HSEsol run on (110) orthorhombic Ti₃Sn surface, 15.0 Å film finished: theoretical band gap = 0.0 eV
PBEsol run on (112̄0) KOsF₆ surface (R3̄), 3.8 Å film finished: theoretical band gap = 1.3 eV
HSEsol run on (112̄0) UBi₂O₆ surface (P3̄m1), 5.8 Å film finished: theoretical band gap = 3.5 eV
PBEsol run on (110) Ir₄Co surface (I4/m), 8.4 Å film finished: theoretical band gap = 0.0 eV
HSE06 run on TiVSi4 (C2/m), (001) surface, 14.2 Å film finished: theoretical band gap = 0.0 eV
PBEsol0 run on Li₆TaBiO₈ (Fmm2) finished: theoretical band gap = 4.6 eV
HSE12s run on (110) HC₂N₃ surface (Cmc2₁), 7.7 Å film finished: theoretical band gap = 4.6 eV
rSCAN run on Sr₂GeO₄ (I4/mmm) finished: theoretical band gap = 3.4 eV
r2SCAN run on (001) CrAl surface (P4/nmm), 11.6 Å film finished: theoretical band gap = 0.0 eV
HISS run on KGdS₂ (R3̄m) finished: theoretical band gap = 3.3 eV; vs measured: KGdS2 (R-3m): band gap = 3.76 eV (doped, band edge in photoluminescence excitation)
PBEsol run on Mn₄Rh₈AlSi₃ (Pm3̄m) finished: theoretical band gap = 0.0 eV
HISS run on (101) BaAl₂Te₄ surface (P4/nbm), 5.2 Å film finished: theoretical band gap = 3.1 eV
r2SCAN run on (010) K₂N₂F surface (C2/m), 3.8 Å film finished: theoretical band gap = 0.0 eV
HISS run on (110) Zr₂RuZn surface (P4/mmm), 11.5 Å film finished: theoretical band gap = 0.0 eV
SOGGA run on (100) Mn₂FeNi surface (I4̄m2), 7.0 Å film (remark: doubtful) finished: theoretical band gap = 0.0 eV
HSE06 run on Sr₂Sn, (001)-oriented slab, about 10 Å thick, with Ca for the outermost Sr finished: theoretical band gap = 0.6 eV
HSE12s run on CoPd4Al5 (P4/mmm), (101) surface, 11.6 Å film finished: theoretical band gap = 0.0 eV
optB88-vdW run on Ti2CuH2 (I4/mmm), (100) surface, 9.3 Å film finished: theoretical band gap = 0.0 eV
r²SCAN+SOC run on VW (P4/nmm) finished: theoretical band gap = 0.0 eV
evGW0@PBEsol run on alpha-ZrNCl (Pmmn), sheet, 1 layer finished: theoretical band gap = 3.7 eV; vs measured: bulk ZrNCl (R-3m): band gap = 3.0 eV
rSCAN run on ordered Hf₀.₅Zr₀.₅Re₂ (P6₃mc) finished: theoretical band gap = 0.0 eV
HSE12s run on Ti₂BN (Cmcm) finished: theoretical band gap = 0.0 eV
HSE12s run on La₄YGa₅ (P4/mmm) finished: theoretical band gap = 0.0 eV
HSE06 run on W₅RuPt₄ (P4/mmm) finished: theoretical band gap = 0.0 eV